DFT results

Crystal & Space group & System & measured & Method & Remark & Result \\
\hline
PdAg2 & Pnma & - & - & HISS & - & D(E) averaged from about 0.4 eV below to about 0.4 eV above E$_{F}$ 0.210 states/eV per atom \\
C$_{7}$Nb$_{2}$Ta$_{5}$ & R$\bar{3}$m & vanadium substitutional on Ta (site 2 of 3), 6.67% V & - & LDA & - & D(E) averaged from about 0.4 eV below to about 0.4 eV above E$_{F}$ 0.352 states/eV per atom \\
IrScYZn & F$\bar{4}$3m & - & - & vdW-DF3-opt1 & doubtful: it includes the strain energy of another functional's geometry & formation energy per atom -0.68 eV atom⁻¹ \\
Ca2CdBi2 & Cmc21 & (010) surface, 17.5 Å film & - & MACE-MPA-0 (machine-learned potential) & - & surface energy 0.46 J/m2 \\
cobalt pyroborate & P$\bar{1}$ & Cd substitutional on Co (Cd$_{Co}$) (site 2 of 2), 1 in 8 & - & r²SCAN+rVV10 & - & computed width of the largest electronic gap close to E$_{F}$ 1.415 eV; computed E$_{LUMO}$ − E$_{HOMO}$ 1.415 eV \\
AlGeLaPb & P3m1 & - & - & LDA & - & mean atomic volume 25.2 A^3/atom \\
Ti2NbVO8 & Immm & Zr substituting for Ti, 1 in 8 & - & r²SCAN & - & unit-cell parameter a 6.015 Å; lattice parameter b 6.559 Å; lattice parameter c 6.611 Å; avg. dopant–NN distance (6 neighbors) 2.080 Å; atomic volume change ΔΩ/Ω$_{0}$ 1.484 % \\
Al$_{6}$AsSb$_{5}$(100) & C2 & 19.3 Å film & - & LDA & - & E$_{vac}$ − E$_{VBM}$ 5.09 eV \\
Ir4InSe8 & I-4m2 & Rh substituting for Ir, 1 in 8 & - & r²SCAN & - & energy of substitution -0.44 eV \\
BO$_{2}$SeY(100) & Cmc2$_{1}$ & 11.2 Å film & - & revTPSS & - & computed E$_{g}$^dir 3.023 eV \\
AsIn$_{5}$Sb$_{4}$(100) & I$\bar{4}$ & 15.2 Å film & - & HISS+SOC & - & E$_{vac}$ − E$_{VBM}$ 4.61 eV \\
CuIn$_{2}$Ni$_{2}$ & P$\bar{3}$m1 & - & - & PBEsol & - & unit-cell parameter a 4.119 Å; lattice parameter c 5.282 Å \\
AgAlSr$_{2}$ & P2$_{1}$/m & - & - & r²SCAN & - & D(E) averaged from about 0.2 eV below to about 0.2 eV above E$_{F}$ 0.612 states/eV per atom \\
Hf2SnS6 & P-31m & sheet, 2 layers & - & TM & - & electron affinity 5.70 eV \\
CoNiCu3 & R3m & (11-20) surface, 3.7 Å film & - & r²SCAN+rVV10 & - & magnetic moment 0.54 μ_B/atom \\
Ge$_{2}$SSe & Pmc2$_{1}$ & freestanding sheet, 3 layers & bulk Ge2SSe (alloy, Pnma): smallest direct gap 1.38 eV (polarised absorption and photoreflectance) & rev-vdW-DF2 & - & computed E$_{g}$^dir 1.075 eV \\
Cu$_{2}$HgS$_{2}$SiTe$_{2}$ & C2 & - & - & HSE06 & - & computed width of the largest electronic gap close to E$_{F}$ 1.095 eV; computed E$_{LUMO}$ − E$_{HOMO}$ 1.095 eV \\
Ge$_{2}$Pt$_{7}$Zr(100) & I4/mmm & 4.0 Å film & - & r²SCAN+D3(BJ) & - & work function Φ 4.88 eV \\
AuO & P21/c & - & - & SevenNet-l3i5 (machine-learned potential) & doubtful: it relaxed to a cell whose proportions differ from the given one's by over 8% & formation energy per atom -0.01 eV atom⁻¹ \\
HfMoZnZr(110) & F$\bar{4}$3m & 4.7 Å film & - & r²SCAN & - & D(E) averaged from about 0.2 eV below to about 0.2 eV above E$_{F}$ 1.187 states/eV per atom \\
orthorhombic CoGeMn & - & - & - & PBEsol & - & mean atomic volume 12.3 A^3/atom \\
Mg4La5Ag & P4/mmm & Li substituting for Ag, 1 in 4 & - & r²SCAN & - & unit-cell parameter a 3.961 Å; lattice parameter c 19.64 Å; avg. dopant–NN distance (8 neighbors) 3.404 Å; atomic volume change ΔΩ/Ω$_{0}$ 0.435 % \\
TbC3O6H3 & R3m & - & ordered moment 8.86 μB (for Tb, 1.5 K, neutron powder diffraction in a 3 T field) & PBEsol+U & - & maximum site-projected spin moment 5.896 μB \\
SiGe3S4Se4 & P1 & - & - & r²SCAN+D3(BJ) & - & mean atomic volume 25.8 A^3/atom \\